Simulation summary

Crystal & Symmetry & System & Functional & Remark & Result & lab value \\
\hline
Fe₂O₆Sr & P6₃/mcm & - & r2SCANh & not the ground state & magnetic moment 0.67 μB/atom & - \\
C₁₆H₈N₂ & P1̄ & at 4 GPa & EV93 & - & hole effective mass (harmonic mean over directions) 2.051 m_e & - \\
RhV₇ & I4/mmm & -3% biaxial strain in the (001) plane & rMS-RPBEl & - & atomic volume 12.8 A^3/atom & - \\
Mg3BN3 & P4/mmm & - & WC & - & ΔE_f -1.04 eV/atom & - \\
ordered Mg₀.₅Cd₀.₅S & P4/mmm & - & HSE06 & - & elastic stiffness coefficient c33 139.2 GPa; elastic stiffness coefficient c44 44.43 GPa; Poisson's ratio (Hill) 0.268; isotropic aggregate V_P 5.664 km/s; transverse acoustic velocity v_T in polycrystalline form 3.189 km/s; Debye temperature from elastic wave velocities 395.3 K & - \\
BaScCuSe3 & Cmcm & -3% uniaxial strain along [100] & r2SCAN & - & atomic volume 23.8 A^3/atom & - \\
ordered PbS₀.₆Se₀.₄ & Immm & - & PET-MAD-S 1.6 (machine-learned potential) & - & ΔE_f -0.69 eV/atom & - \\
In₄PdZn & P4/mmm & - & LDA & without LO-TO splitting & ω_max(Γ) 184 1/cm & - \\
LaPo & Fm3̄m & - & PBEsol & - & ΔE_f -1.25 eV/atom & - \\
V2Pt2S6TeSe & P1 & - & LDA & - & near-Fermi-level density of states (DOS, window half-width ≈ 0.4 eV) 0.494 states/eV per atom; spin polarisation of the electronic states near the Fermi level 47.40 %; highest spin moment of any atom 1.088 μB & - \\
Mg₄O₁₆Te₃W & C2 & - & HSE06 & - & a-axis length 9.383 Å; cell length b 11.23 Å; c-axis lattice parameter 6.695 Å; ρ 5.813 g/cm3; mean nearest-neighbor separation 1.896 Å; β (conventional cell) 131.9 deg & - \\
TaPCl & Cm & - & HSE06+D3(BJ) & doubtful: it includes the strain energy of another functional's geometry & ΔE_f -0.65 eV/atom & - \\
CsF₆LuZn & P312 & - & PET-MAD-S 1.6+D3(BJ) (machine-learned potential) & without LO-TO splitting & ω_max(Γ) 464 1/cm & - \\
C6H4S4 & P-1 & at 1 GPa & r2SCAN+D3(BJ) & - & wavenumber of the lowest-lying optical phonon at the Brillouin zone centre (negative if imaginary) 29.33 1/cm & - \\
CoFe₆Ni₃Pt₂ & P4mm & - & vdW-DF2 & - & near-Fermi-level density of states (DOS, window half-width ≈ 0.4 eV) 1.001 states/eV per atom; spin polarisation of the electronic states near the Fermi level -37.52 %; highest spin moment of any atom 2.623 μB & - \\
Ni2In-type BaF₂ & - & at 4 GPa & TPSSh & - & calculated band gap 7.13 eV & BaF2 (Fm-3m) at ambient pressure: band gap 10.59 eV \\
CuMnO₂ & P1̄ & - & SevenNet-0 (machine-learned potential) & - & atomic volume 12.2 A^3/atom & CuMnO2 (C2/m): volume 11.38 Å³/atom (diffraction) \\
BaOsF6 & R-3m & at 10 GPa & AM05 & - & highest spin moment of any atom 1.447 μB & - \\
Hf5SSe5Te4 & P3m1 & - & r2SCAN+D3(BJ) & - & near-Fermi-level density of states (DOS, window half-width ≈ 0.4 eV) 0.200 states/eV per atom & - \\
ZrTiNi2Si2 & P-4m2 & on the lattice of ZrTiPt2Si2 & WC & doubtful & conduction-band effective mass 0.83 m_e & - \\
In2S3 & Cm & - & HSE06 & - & mean distance between the indium site and the 4 closest atoms 2.481 Å & - \\
Pt₂S₂Se₄Sn & P3m1 & - & vdW-DF & - & near-Fermi-level density of states (DOS, window half-width ≈ 0.2 eV) 0.091 states/eV per atom & - \\
Cd₂HgS₂Te & Cm & at 3 GPa & r2SCAN & - & atomic volume 27.2 A^3/atom & - \\
BrHILu & P3̄m1 & - & optB88-vdW & - & elastic stiffness coefficient c33 44.51 GPa; elastic stiffness coefficient c44 9.99 GPa; Poisson's ratio (Hill) 0.255 & - \\
GaMn₃Se₈V & R3m & +0.5% biaxial strain in the (0001) plane & r2SCAN-L & doubtful & near-Fermi-level density of states (DOS, window half-width ≈ 0.4 eV) 0.343 states/eV per atom; spin polarisation of the electronic states near the Fermi level 29.27 %; highest spin moment of any atom 2.829 μB & - \\
alpha-CW & - & +3% uniaxial strain along [11-20], other dimensions held & HSE12s & - & calculated band gap 0.00 eV & unstrained CW (P-6m2): band gap 0 eV (a metal, no gap) \\
C₄TaTi₂V₃ & P3̄m1 & - & MACE-MPA-0 (machine-learned potential) & - & atomic volume 11.8 A^3/atom & - \\
C₅H₃BrN₂O₂ & P1 & at 4 GPa & r2SCAN+D3(BJ) & - & conduction-band effective mass 1.70 m_e & - \\
Ca₂CrP₃ & P1̄ & - & HSE06 & - & atomic volume 20.3 A^3/atom & - \\
Hf₃O₁₈Y₄Zr₃ & Cm & at 5 GPa & GW (G0W0@r2SCAN) & - & calculated direct band gap 4.466 eV & - \\
β-Bi₂O₃ & - & +1% uniaxial strain along [110] & MACE-MPA-0+D3(BJ) (machine-learned potential) & - & atomic volume 17.5 A^3/atom & unstrained Bi2O3 (P-421c): volume 16.91 Å³/atom (diffraction) \\
ZrTaAg8 & Cmmm & - & r2SCAN-L & - & near-Fermi-level density of states (DOS, window half-width ≈ 0.2 eV) 0.637 states/eV per atom & - \\